First-principles data

As measured, Fe (Im-3m) has a work function of 4.81 eV.
Q: What does PBE give for a (0001)-oriented surface of epsilon-elemental iron (3.8-Å-thick slab) (remark: doubtful)?
A: The work function is 5.0 eV.

Task: estimate the LDA result for a (11-20)-oriented surface of Re$_3$N in P-6m2, no. 187 (4.2-Å-thick slab).
Answer: work function 4.8 eV

Task: estimate the PBEsol result for the (100) surface of MnCoB2 in Pmn21 (4.5 Å film).
Answer: work function 5.1 eV

As measured, HfN (Fm-3m) has a work function of 3.7 eV.
Q: What does r2SCAN give for a (001)-oriented surface of B1 hafnium(III) nitride (6.8-Å-thick slab)?
A: The work function is 2.1 eV.

Q: What does r2SCAN give for a sheet of MoSTe in R3m (4 layers) (remark: doubtful)?
A: The work function is 6.0 eV.

Task: estimate the PBE result for a (11-20)-oriented surface of Be$_2$Co$_4$GaGe in R-3m, no. 166 (3.8-Å-thick slab).
Answer: work function 4.4 eV

Q: What does PBE give for a (001) thin film of Ta$_2$WSi$_6$ (approximately 13 Å in thickness, {0001}-oriented in the parent hexagonal frame, niobium in place of the outermost tantalum)?
A: The work function is 4.0 eV.

Task: estimate the r²SCAN+D3(BJ) result for an atomically thin sheet of TaSnS$_3$Se in Pm, no. 6 (2 monolayers) (remark: doubtful).
Answer: work function 5.4 eV

Q: What does LDA give for a (010) thin film of FeCoB$_2$ (around 8 Å in thickness, indices relative to the ordered structure's axes, outermost Fe exchanged for Ni)?
A: The work function is 5.4 eV.

Experiment gives the (001) surface of Cu (Fm-3m) a work function of 4.59 eV (fcc, single crystal, (001) face).
Q: What does PBE give for a (001)-oriented surface of copper (Cu) (7.1-Å-thick slab)?
A: The work function is 4.6 eV.

Q: What does PW91 give for a (100)-oriented surface of TiTaSi$_4$ in Pmma, no. 51 (3.6-Å-thick slab)?
A: The work function is 4.3 eV.

Q: What does PBEsol give for a (001)-oriented surface of PbBi in Fm-3m, no. 225 (6.4-Å-thick slab)?
A: The work function is 4.3 eV.

Task: estimate the PBE result for a (100)-oriented surface of costibite cobalt sulfoantimonide in Pmn2$_1$, no. 31 (8.9-Å-thick slab).
Answer: work function 4.7 eV

Q: What does LDA give for a (001)-oriented surface of calcium dicarbide (CaC$_2$) in Cmcm, no. 63 (9.5-Å-thick slab)?
A: The work function is 2.5 eV.

Q: What does r²SCAN+rVV10 give for a (100)-oriented surface of Ru$_5$Ni in Pmn2$_1$, no. 31 (5.4-Å-thick slab)?
A: The work function is 4.6 eV.

Task: estimate the PBEsol result for the (11-20) surface of SiTiN2 in R-3m (4.2 Å film).
Answer: work function 4.1 eV

Task: estimate the PBEsol result for a (110)-oriented surface of CoNi$_2$Cu$_3$ in Pmmm, no. 47 (6.2-Å-thick slab).
Answer: work function 5.0 eV

Task: estimate the PBEsol result for the (111) surface of AuCu3-type YSn3 in Pm-3m (10.7 Å film).
Answer: work function 3.9 eV

Task: estimate the PBEsol result for the (11-20) surface of Hf2CN in R-3m (9.7 Å film).
Answer: work function 3.4 eV

Task: estimate the PW91 result for the neutral In vacancy (4-fold site) in a sheet of zinc thioindate (ZnIn$_2$S$_4$) (28-site supercell) (remark: doubtful).
Answer: work function 6.8 eV

In the lab, IrTe2 (P-3m1) shows a work function of 5.3 eV (single crystal, (001) face, 298 K, photoemission secondary-electron edge).
Q: What does r2SCAN give for the (100) surface of IrTe2 in C2/m (10.1 Å film)?
A: The work function is 4.9 eV.

Task: estimate the r2SCAN result for a (0001)-oriented surface of rhombohedral trinickel disulphide (9.3-Å-thick slab).
Answer: work function 5.3 eV

Q: What does PBEsol give for a (001)-oriented surface of TiNbN$_2$ in I4$_1$/amd, no. 141 (8.6-Å-thick slab)?
A: The work function is 3.0 eV.

Q: What does PBE give for a (11-20)-oriented surface of AuInSn in R-3m, no. 166 (4.7-Å-thick slab)?
A: The work function is 4.1 eV.